Calculated properties

## YbIn (space group Pm-3m)
MS0 results
cell volume per atom: 26.5 A^3/atom
observed: volume = 28.05 Å³/atom (diffraction)

## TiPtNiZn (space group I-4m2)
SevenNet-0 (machine-learned potential) results
remark: doubtful: it relaxed to a cell whose proportions differ from the given one's by over 8%
cell volume per atom: 14.0 A^3/atom